1. PbSnO3 [P4mm]: GW (G₀W₀@PBE) calculated band gap 2.6 eV; vs observed: PbSnO3 (Fd-3m): band gap 2.8 eV (powder, UV-vis diffuse reflectance)
2. SiGe [Pmma], -3% biaxial strain in the (010) plane: DFT-PBEsol longest distance from Ge to its first shell of neighbours 2.400 Å, strain normal to the (010) plane 1.948 %
3. WVO4 [Cmmm], -0.5% biaxial strain in the (010) plane: DFT-PBE lattice constant a 6.611 Å, lattice constant b 6.867 Å, lattice constant c 2.847 Å, density 7.676 g/cm³, mean distance to the nearest neighbour 1.961 Å, shortest distance from O to its first shell of neighbours 1.935 Å
4. CaSb₂O₆ [P3̄1m], in the unit cell of PbSb₂O₆: DFT-PBE lowest optical phonon at the zone centre (negative if imaginary) 108.2 cm⁻¹, mean electronic relative permittivity 3.541, long-wavelength refractive index (mean over directions) 1.882, birefringence (extraordinary less ordinary index) -0.220
5. HfO2 [P21/c], on the lattice of TiO2: DFT-PBEsol mean distance to the nearest neighbour 1.972 Å, mean distance from the Hf site to its 7 nearest neighbours 2.048 Å
6. W₂N [P3̄1m], biaxial ε_∥ = -2%, (0001) plane: DFT-PBEsol density of states within about 0.2 eV of the Fermi level 0.679 states/eV per atom
7. Ga3AsSb2 [Imm2]: PET-MAD-S 1.6 (machine-learned potential) shear modulus (Hill average) 33.49 GPa, Young's modulus (Hill average) 83.09 GPa, Poisson's ratio (Hill average) 0.241, Vickers hardness (empirical estimate) 5.056 GPa, longitudinal speed of sound in a polycrystal 4.238 km/s, transverse speed of sound in a polycrystal 2.477 km/s
8. MoS2, sheet: DFT-PBE mean distance to the nearest neighbour 2.431 Å, height between the outermost atoms 3.175 Å, lattice constant a 3.188 Å, mean distance from the Mo site to its 6 nearest neighbours 2.431 Å